Calculated properties

| formula | space group | system | functional | average volume per atom [Å³/atom] | experiment |
|---|---|---|---|---|---|
| C15 TaV2 | - | +2% uniaxial strain parallel to [001] | MACE-MPA-0 (machine-learned potential) | 15 | unstrained TaV2 (Fd-3m): volume 15.29 Å³/atom (diffraction) |
| Pb3Ge8C | Pm | - | PBE+D3 | 26 | - |
| ordered Mg0.75Zn0.25O | P3m1 | +1.5% isotropic strain within the (11-20) plane | PET-OMAD-S (machine-learned potential) | 12 | - |
| MgTlH3 | Pm-3m | - | PET-OMAD-S (machine-learned potential) | 13 | - |
| Mo4Te3 | R-3m | -0.8% isotropic strain within the (0001) plane | PBE | 20 | - |
| ScAlN2 | P3m1 | - | RPBE | 13 | - |
| zuktamrurite (iron diphosphide) | - | - | PBEsol | 12 | - |
| KAgBr2 | P-3m1 | -0.75% isotropic strain within the (0001) plane | PBEsol | 28 | - |
| TiNbSi4 | Amm2 | - | PBEsol | 14 | - |
| MoVS4 | P-3m1 | - | PBE+D3(BJ) | 17 | - |
| Si2N2O | Cmc21 | -3.6% biaxial strain in the (010) plane | PBEsol | 11 | unstrained Si2N2O (Cmc21): volume 11.76 Å³/atom (diffraction) |
| CdHgZnTe3 | P3m1 | - | PET-MAD-S 1.6 (machine-learned potential) | 33 | - |